DFT results

compound	space group	system	functional	remark	result	experiment
Ag2FeVS4	Amm2	-	TM	not the ground state	average DOS within approximately ±0.4 eV of the Fermi level 0.419 states/eV per atom; spin polarisation near the Fermi level 45.66 %; largest atomic spin magnetic moment 2.997 μ_B	-
CdZn4S4Te	R3m	on the lattice of MgZn4S4Te	HSE06 hybrid DFT	-	computed smallest valence-to-conduction band gap at the same k-point 1.076 eV	-
ordered Mg₀.₂₅Cd₀.₇₅Te₀.₇₅Se₀.₂₅	R3m, no. 160	-	HLE17	-	computed energy band gap 1.71 eV	-
ordered Ga₀.₇₅Al₀.₂₅P₀.₂₅As₀.₇₅	R3m, no. 160	+2.4% biaxial strain in (11-20), no Poisson relaxation	DFT (PBEsol)	-	strain energy per atom 13.54 meV/atom; mean biaxial stress (tension positive) 3.888 GPa	-
SrBe₂PAs	I4mm, no. 107	-	DFT (PBEsol)	-	atomic volume 17.2 Å3/atom	-
TaV₂N₃	P31m, no. 157	-	vdW-DF2	-	atomic volume 12.3 Å3/atom	-
ordered Si₀.₅Ge₀.₅	Fmmm, no. 69	(001) plane strained biaxially by -1%	r2SCAN meta-GGA	-	atomic volume 22.3 Å3/atom	-
ordered LaTa₀.₅Nb₀.₅S₄	C2, no. 5	-	GW (G0W0@HSE06)	-	computed energy band gap 1.50 eV	-
HfPt2	Cmcm	-	DFT (PBEsol)	-	min. optical phonon freq. at Γ (imag. as negative) 55.12 cm^-1; electron-phonon coupling constant λ 0.787; electron mean free path λ (300 K) 3.578 nm	-
CsPbInCl₆	P312, no. 149	-	DFT-LDA	-	heat of formation -1.51 eV atom⁻¹	-
Zn₂LaPtGa	I4mm, no. 107	-	DFT (PBEsol)	-	mass per unit volume 9.302 g cm⁻³; average nearest-neighbor distance ⟨d_NN⟩ 2.645 Å; lattice parameter a 4.228 Å; c-axis lattice parameter 10.68 Å; average Zn-site bond length (8 nearest neighbors) 2.773 Å	-
BaRh₂Mg₃	P6/mmm, no. 191	-	r2SCAN+SOC	-	heat of formation -0.27 eV atom⁻¹	-
V2NbMoC3	R3m	-	vdW-DF-cx	-	heat of formation -0.37 eV atom⁻¹	-
ZnScAlSe₃Te	P1, no. 1	-	evGW@r2SCAN	-	computed smallest valence-to-conduction band gap at the same k-point 3.512 eV	-
Pd₇Cd	Fm-3m, no. 225	+2.4% strain along [110], no Poisson relaxation	MACE-MPA-0 (machine-learned potential)	-	min. optical phonon freq. at Γ (imag. as negative) 77.85 cm^-1	-
HfNbTi₂N₄	I4/mmm, no. 139	-	DFT (PBEsol)	-	atomic volume 10.2 Å3/atom	-
BiS2	C2/c	-	SCAN0	-	computed energy band gap 1.78 eV	BiS2 (C2/m): optical gap 1.1 eV (at an unstated temperature, by UV-Vis-NIR spectroscopy)
Ru₄AlSn₃	Im-3m, no. 229	-	WC	-	average DOS within approximately ±0.4 eV of the Fermi level 0.293 states/eV per atom	-
AuSb₂	Pnnm, no. 58	same cell size and shape as PdSb₂	HSE06 hybrid DFT	-	computed energy band gap 0.00 eV	unstrained AuSb2 (Pa-3): band gap 0 eV (a metal, no gap)
Cs₂RbWF₆	Fm-3m, no. 225	-	r2SCAN meta-GGA	-	average DOS within approximately ±0.2 eV of the Fermi level 1.633 states/eV per atom	-
ordered In₂Si₀.₅Ge₀.₅STe₂	Amm2, no. 38	-	PET-OMAD-S (machine-learned potential)	doubtful: the cell and its end members may not have kept one structure	mixing energy relative to In₂GeSTe₂ and In₂SiSTe₂ in the I4mm structure 2.895 meV/atom	-
NaKBr2	Fm-3m	-	PET-OMat-S+D3(BJ) (machine-learned potential)	-	atomic volume 27.7 Å3/atom	-
ordered AgIn₂.₅Al₀.₅	I4/mmm, no. 139	-	DFT (PBEsol)	-	average DOS within approximately ±0.2 eV of the Fermi level 0.457 states/eV per atom; single-crystal elastic constant C11 60.46 GPa; single-crystal elastic constant C12 60.19 GPa; single-crystal elastic constant C13 51.45 GPa; single-crystal elastic constant C33 75.51 GPa; single-crystal elastic constant C44 2.62 GPa	-
V₄NbC₄	I4/m, no. 87	-	r2SCAN meta-GGA	-	average DOS within approximately ±0.2 eV of the Fermi level 0.666 states/eV per atom	-
ZnCdSe2	Cmmm	-	HSE06 hybrid DFT	-	atomic volume 27.3 Å3/atom	-
CoIrAg	I4mm, no. 107	-	r2SCAN meta-GGA	-	average DOS within approximately ±0.2 eV of the Fermi level 0.731 states/eV per atom; Fermi-surface average of v_F 4.606 10⁵ m/s; spin polarisation near the Fermi level -30.71 %; largest atomic spin magnetic moment 2.098 μ_B	-
Nb₄Co₄Ga₂BiSb	I-4, no. 82	-	HSE06 hybrid DFT	-	maximum zone-centre phonon frequency ω_max of the modelled cell 296.5 cm^-1; mixing energy relative to Nb₂Co₂GaSb and Nb₂Co₂GaBi in the I-42d structure 1.733 meV/atom	-
LaScPt₂	Amm2, no. 38	-	HSE06 hybrid DFT	-	computed energy band gap 0.00 eV	-
BaLi2Te2	I4/mmm	-	revTPSS	-	atomic volume 28.4 Å3/atom	-
Cu₂MgSiS₃Te	Cm, no. 8	-	r2SCAN meta-GGA	-	mass per unit volume 4.066 g cm⁻³; average nearest-neighbor distance ⟨d_NN⟩ 2.276 Å; lattice parameter a 7.913 Å; b-axis lattice constant 7.870 Å; c-axis lattice parameter 6.512 Å; β (conventional cell) 125.7 °	-
LaPd₂As₂	Fmmm, no. 69	-	r2SCAN meta-GGA	-	atomic volume 19.6 Å3/atom	-
ordered Cd₀.₇₅Zn₀.₂₅Se₀.₂₅Te₀.₇₅	Cm, no. 8	-	r2SCAN meta-GGA	-	transverse acoustic velocity v_T in polycrystalline form 1.708 km s⁻¹; θ_D from the mean sound velocity 180.0 K	-